PBEsol run on tetragonal V2ZnPd5 intermetallic (#139) finished: transverse sound velocity vt of the polycrystalline aggregate = 2.789 km/s, Debye temperature ΘD from the average sound velocity = 384.2 K
r²SCAN run on cubic perovskite cesium cadmium chloride finished: unit-cell parameter a = 5.260 Å, D_calc = 4.013 g/cm^3, mean nearest-neighbour distance = 2.848 Å [expt.: a = 5.2 Å (diffraction); CsCdCl3 (P63/mmc): density 3.96 g/cm³ (single crystal, measured density)]
PBEsol run on hexagonal vanadium zinc nitride V2ZnN (#194) finished: B0 = 184 GPa
r2SCAN+D3(BJ) run on InGa3Te2Se2 (R3m), +0.5% biaxial strain in the (0001) plane finished: (0001) out-of-plane strain = -0.357 %
MS1 run on rhombohedral Ag8F6Te (#148) finished: density of states within about 0.4 eV of the Fermi energy = 0.156 states/eV per atom
PBEsol run on MgO (P42/mnm), -1.5% uniaxial strain along [110] (remark: without LO-TO splitting) finished: highest-frequency Γ mode without LO–TO splitting = 607 1/cm [expt.: unstrained MgO (rocksalt, Fm-3m): highest zone-centre phonon 396 cm⁻¹ (single crystal, 300 K, infrared spectroscopic ellipsometry)]
PBEsol0 run on orthorhombic silica (#20) finished: computed smallest direct gap = 8.235 eV [expt.: SiO2 (P42/mnm): optical gap 8.75 eV (single crystal, 290 K, optical absorption threshold)]
r²SCAN run on rhombohedral AsIr4Sb3Se4 (#146) finished: static dielectric constant κ = 20.3
LDA run on tetragonal CdKNaS4Sn (#82) (remark: doubtful: it relaxed to a cell whose proportions differ from the given one's by over 8%) finished: electron band mass = 0.26 m₀
LDA run on tetragonal ScZrNi2 intermetallic (#123), constrained to the ScZrRu2 lattice finished: computed VBM–CBM gap = 0.00 eV
HSE06 run on orthorhombic ordered Hg0.75Zn0.25Se0.25S0.25Te0.5 (#38) finished: E_f = -0.36 eV/atom
SevenNet-l3i5 (machine-learned potential) run on BiPO4 (Cmcm) finished: E_f = -1.95 eV/atom [expt.: BiPO4 (monoclinic, P21/c): formation enthalpy -1173 kJ/mol]
PBEsol run on Ni4CuAgAl2 (Cmmm) finished: density of states within about 0.4 eV of the Fermi energy = 0.428 states/eV per atom, G_Hill = 67.73 GPa, Young's modulus E in the Hill approximation = 180.4 GPa, ω_max(Γ) of the simulation cell = 331.4 1/cm, mixing energy relative to Ni2CuAl and Ni2AgAl in the I4/mmm structure = 10.19 meV/atom, Poisson's ratio (Voigt–Reuss–Hill average) = 0.332
PBEsol run on trigonal dititanium nitride (#164), constrained to the Hf2N lattice (remark: doubtful: a control may not isolate what it is meant to, or may not be quite as described) finished: ab-plane electron-phonon resistivity at 300 K = 98.75 μΩ cm, c-axis resistivity due to electron-phonon scattering at 300 K = 55.56 μΩ cm
vdW-DF3-opt1 run on SrLa2Hg3 (P4/mmm), +4.5% shear strain between [100] and [001] finished: computed VBM–CBM gap = 0.00 eV
HSE06 run on Sr2AuAs (Fm-3m) (remark: without LO-TO splitting) finished: highest-frequency Γ mode without LO–TO splitting = 125 1/cm
rVV10 run on monoclinic ordered Bi2S0.5Se0.5Te2 (#6) (remark: without LO-TO splitting) finished: highest-frequency Γ mode without LO–TO splitting = 185 1/cm
r2SCAN+SOC run on trigonal CGePb2 (#156) finished: E_f = 1.01 eV/atom
HISS+SOC run on monoclinic strontium calcium cadmium sulfide SrCa4CdS6 (#12) finished: cell volume per atom = 23.3 Å3/atom
r2SCAN+D3(BJ) run on BiIn2SbTe6 (Cm), +6.75% shear strain between [100] and [010] finished: mean nearest-neighbour distance = 2.939 Å, shortest In nearest-neighbour distance = 2.900 Å, first-shell In bond distance (max.) = 3.172 Å
AM05 run on tetragonal Nb2Pt3 intermetallic (#139) finished: E_f = -0.52 eV/atom
r²SCAN run on orthorhombic CSiSn (#44) finished: D_calc = 5.130 g/cm^3, mean nearest-neighbour distance = 2.149 Å, unit-cell parameter a = 3.516 Å, lattice parameter b = 3.694 Å, c lattice constant = 15.83 Å, mean distance between the carbon site and the 4 closest atoms = 2.159 Å
mBEEF run on cubic lanthanum aluminum oxide La3AlO (#221) (remark: doubtful: it includes the strain energy of another functional's geometry) finished: E_f = -1.44 eV/atom
HSE06 run on tetragonal MgY2 intermetallic (#123) (remark: doubtful: it includes the strain energy of another functional's geometry) finished: E_f = -0.08 eV/atom
PET-OMat-S (machine-learned potential) run on tetragonal ordered Hg0.5Zn0.5Te (#115), (001) in-plane biaxial strain of -3% finished: cell volume per atom = 32.2 Å3/atom
PBEsol run on ZrMnCoGe (F-43m), +1.5% biaxial strain in the (001) plane finished: cell volume per atom = 13.5 Å3/atom
HLE17 run on hexagonal rubidium zinc antimonide RbZnSb (#194) finished: electron band mass = 0.06 m₀
PBEsol run on monoclinic bismuth dioxide (#15) (remark: without LO-TO splitting) finished: highest-frequency Γ mode without LO–TO splitting = 633 1/cm
rev-vdW-DF2 run on PdPtCl6 (R-3) finished: cell volume per atom = 21.3 Å3/atom
r²SCAN run on hexagonal rhenium diboride (#194) (remark: without LO-TO splitting) finished: highest-frequency Γ mode without LO–TO splitting = 831 1/cm
r²SCAN run on trigonal CaMgAu2In2 intermetallic (#164) finished: density of states within about 0.2 eV of the Fermi energy = 0.379 states/eV per atom
PBEsol run on tetragonal Cl5K2OW (#107) (remark: without LO-TO splitting) finished: highest-frequency Γ mode without LO–TO splitting = 949 1/cm